At the optB88-vdW level, Pb₂CaSbBr₂Cl (space group P4/mmm, #123) shows a DOS near E_F (about ±0.2 eV) of 0.137 states/eV per atom. At the r2SCAN+rVV10 level, CoRuPd4Al6 (space group I4/mmm) shows a heat of formation of -0.81 eV per atom. At the DFT-HSE06 level, Cd₂Pb₂SSe₃ (space group P3m1, #156) shows a computed VBM–CBM gap of 1.69 eV. At the DFT-PBEsol level, MgYSn2 (space group P4/mmm) (+1.5% shear strain between [001] and [110]) (remark: without LO-TO splitting) shows a maximum zone-center phonon frequency (no LO-TO splitting) of 211 cm^-1. According to DFT (LDA), Ba4TeO3 (space group Pm-3m) has a computed VBM–CBM gap of 1.60 eV. At the DFT-PBEsol level, intermetallic LaLu₂Zn (space group P4mm, #99) (remark: without LO-TO splitting) shows a maximum zone-center phonon frequency (no LO-TO splitting) of 136 cm^-1. According to DFT-PBEsol, intermetallic YHfTiIr₂ (space group F222, #22) has a DOS near E_F (about ±0.4 eV) of 0.840 states/eV per atom, a highest Γ-point phonon frequency of the simulation cell of 287.2 cm^-1 and an energy relative to the composition-weighted average of YTi₂Ir₂ and YHf₂Ir₂ in their I4/mmm forms of 22.86 meV per atom. At the DD-r2SCANH level, Ca₃Tl₃SeS₂Cl₃ (space group Cm, #8) (-1% uniaxial strain parallel to [100]) shows a computed lowest direct bandgap of 4.259 eV. According to MACE-MPA-0 (machine-learned potential), intermetallic CdPd₂Cu (space group Fm3̄m, #225) has a heat of formation of -0.25 eV per atom. According to r2SCAN+D4, ZnIn₃AsTe₄ (space group P1, #1) has a conduction-band effective mass of 0.10 m_0. At the PET-OMat-S+D3(BJ) (machine-learned potential) level, InSiS₃ (space group P3̄1m, #162) shows a heat of formation of -0.69 eV per atom. According to DFT (LDA), intermetallic Cu₂Al₃ (space group P3̄m1, #164) has a mean atomic volume of 14.2 Å^3/atom. According to r2SCAN+D3(BJ), silver cyanide (space group P6mm, #183) has a ρ of 4.434 g/cm³, a mean nearest-neighbour distance of 1.440 Å and a lattice constant a of 3.342 Å. When AgCN (R3m) is measured, the density is 3.95 g/cm³ (given as specific gravity). According to MS-B86bl, Ti2CGe (space group R3m) has a DOS near E_F (about ±0.2 eV) of 0.430 states/eV per atom and a ⟨v_F⟩ of 4.724 10⁵ m/s. According to DFT-r2SCAN, In₂GaAlAs₄ (indium gallium aluminum arsenide) (space group Pm, #6) has a mean atomic volume of 25.6 Å^3/atom. According to DFT-PBEsol, In₃Ga₄P₆As (space group R3m, #160) ((0001) in-plane biaxial strain of +3%) has a mean atomic volume of 23.7 Å^3/atom. According to SevenNet-l3i5 (machine-learned potential), HgCd₄SeTe₄ (space group R3m, #160) ((0001) in-plane biaxial strain of -0.75%) has a mean atomic volume of 34.9 Å^3/atom. At the DFT-r2SCAN level, B₃GaSb₄ (space group P3m1, #156) shows a ρ of 5.984 g/cm³, a mean nearest-neighbour distance of 2.325 Å, a lattice constant a of 3.829 Å, a unit-cell edge length c of 12.88 Å and an average first-shell bond length around the Sb site of 2.320 Å. At the PET-MAD-S 1.6+D3(BJ) (machine-learned potential) level, aluminum antimonide (space group P4₂/mnm, #136) (-1.5% uniaxial strain parallel to [110]) shows an orientation-averaged phonon thermal conductivity at 300 K of 15.19 W/(m·K), a phonon thermal conductivity perpendicular to the c-axis at 300 K of 12.94 W/(m·K), a lattice thermal conductivity parallel to c (300 K) of 19.69 W/(m·K) and an average lattice thermal conductivity of the isotopically pure crystal at 300 K of 15.41 W/(m·K). Experiment gives unstrained AlSb (F-43m) a thermal conductivity of 56 W/(m K) (300 K). Experiment gives unstrained AlSb (zincblende, F-43m) a thermal conductivity of 0.56 W/(cm K) (300 K) and a thermal conductivity of 0.56 W/(cm K), or 56 W/(m K) (polycrystal, 300 K, large grain). According to PET-MAD-S 1.6 (machine-learned potential), CsLiHgTe₂ (cesium lithium mercury telluride) (space group Cmme, #67) has a heat of formation of -0.91 eV per atom. According to r2SCANh+SOC, Cd₄PbTe₅ (cadmium lead telluride) (space group R3m, #160) has a computed lowest direct bandgap of 1.323 eV. According to N12, CdHgSe₂ (cadmium mercury selenide) (space group Cm, #8) (remark: without LO-TO splitting) has a maximum zone-center phonon frequency (no LO-TO splitting) of 176 cm^-1. According to HSEsol, intermetallic CaGa₃ (space group Pm3̄m, #221) (remark: without LO-TO splitting) has a maximum zone-center phonon frequency (no LO-TO splitting) of 241 cm^-1. At the PET-MAD-S 1.6 (machine-learned potential) level, In₂GeTe (space group I4̄2d, #122) shows a bulk modulus B of 45 GPa.